compound; space group; system; method; remark; result; lab value
GeC; Pm; -; rSCAN; doubtful: it includes the strain energy of another functional's geometry; formation energy from the elements 0.78 eV/atom; -
Tl2LiSbI6; Fm-3m; -; PET-OMat-S (machine-learned potential); -; lowest optical-branch frequency at the BZ center (negative for an imaginary mode) -38.73 cm-1; -
LiBGeO4; I-4; -; DFT-PBE; -; "lowest optical-branch frequency at the BZ center (negative for an imaginary mode) 231.1 cm-1; average electronic part of the relative permittivity 3.030; direction-averaged n(0) 1.741; extraordinary minus ordinary refractive index 0.016"; refractive index 1.6857 (at 589 nm, middle principal value)
B3 AlP; -; under biaxial strain of -1% in the (001) plane; DFT-r2SCAN; -; "strain energy per atom 1.838 meV/atom; mean biaxial stress (tension positive) -1.437 GPa"; -
LaNiAl3; I4mm; -; DFT-PBE; -; "DOS near EF (about ±0.2 eV) 0.553 states/eV per atom; Hill shear modulus 46.94 GPa; Hill-averaged Young's modulus 119.0 GPa; C11 151.2 GPa; C12 36.55 GPa; C13 65.32 GPa"; -
Cr2Mn5SbO12; C2/m; -; DFT-r2SCAN; -; net magnetization 1.30 μ_B/atom; -
Al7Te10; R32; under biaxial strain of -1% in the (10-10) plane; DFT-PBEsol; -; "c-axis lattice parameter 17.71 Å; D_calc 4.604 g/cc; average nearest-neighbour interatomic distance 2.604 Å; d_min(Al–first shell) 2.557 Å; distance from aluminum to the furthest atom in its first coordination sphere 2.674 Å; εzz (z normal to the (10-10) plane) 0.608 %"; unstrained Al7Te10 (R32): a = 14.395, c = 17.932 Å (crystal structure determination)
Zn4ZrSb2As2; P4/mmm; +3% biaxial strain in the (001) plane; DFT-r2SCAN; -; "DOS near EF (about ±0.2 eV) 0.247 states/eV per atom; mean biaxial stress (tension positive) 2.861 GPa"; -
Mn3Fe2TiO8; C2/m; -; DFT-r2SCAN; -; maximum site-projected spin moment 4.460 Bohr magnetons; -
CdS; P6_3/mmc; +2% [11-20] uniaxial strain; GW (G0W0@PBE); -; calculated Eg^dir 1.382 eV; unstrained CdS (P63mc): band gap 2.53 eV (298 K)
Sr2ZrRuO6; I4/m; -; DFT-PBE; -; volume 13.3 Å^3/atom; -
LaH2F; P6/mmm; -1% uniaxial strain along [11-20]; HSE06@PBE; -; calculated Eg^dir 3.261 eV; -
ZnSb; Pbca; fixed CdSb cell; DFT (LDA); -; "average nearest-neighbour interatomic distance 2.737 Å; mean bond length between the Zn site and its 5 nearest neighbours 2.819 Å"; -
CsLuTi2O6; Amm2; at 1.5 GPa; DFT-r2SCAN; -; calculated VBM–CBM gap 2.77 eV; -
HfZrSnS6; P3m1; -; HSE06@PBE; -; calculated Eg^dir 2.553 eV; -
CrO3; Ama2; under biaxial strain of -1.2% in the (001) plane; PBE+D3(BJ); doubtful: the k-points may have missed a band edge, or a crossing of bands; electron effective mass m* 6.79 m_e; -
BAs; -; 2D sheet; RPBE; -; calculated Eg^dir 0.855 eV; -
gamma-CuBr; F-43m; under biaxial strain of +1% in the (111) plane; PET-MAD-S 1.6 (machine-learned potential); without LO-TO splitting; highest optical phonon frequency at Γ 134 cm-1; unstrained CuBr (F-43m): highest zone-centre phonon 138 cm⁻¹ (single crystal, 80 K, Raman)
In5GaSe6; -; 2D sheet, biaxial in-plane strain ε = +1.5%; DFT-PBEsol; doubtful; E_vac − E_CBM 4.56 eV; -
wurtzite HgTe; P63mc; -; DFT-PBEsol; -; "D_calc 7.829 g/cc; average nearest-neighbour interatomic distance 2.826 Å; unit-cell edge length a 4.610 Å; c-axis lattice parameter 7.564 Å; mean bond length between the Hg site and its 4 nearest neighbours 2.828 Å"; HgTe (coloradoite, F-43m): density 8.07 g/cm³ (natural mineral)
ordered GaSe0.875S0.125; P3m1; -; PET-MAD-S 1.6+D3(BJ) (machine-learned potential); -; C44 9.69 GPa; -
cubic GeSe; -; -; DFT-PBEsol; -; volume 22.4 Å^3/atom; GeSe (Pnma): volume 22.57 Å³/atom (diffraction)
YSc4GaN6; C2; -; SevenNet-l3i5 (machine-learned potential); -; incompressibility 194 GPa; -
LuBiAl2O6; P4/mmm; -; DFT-r2SCAN; -; electron effective mass m* 0.42 m_e; -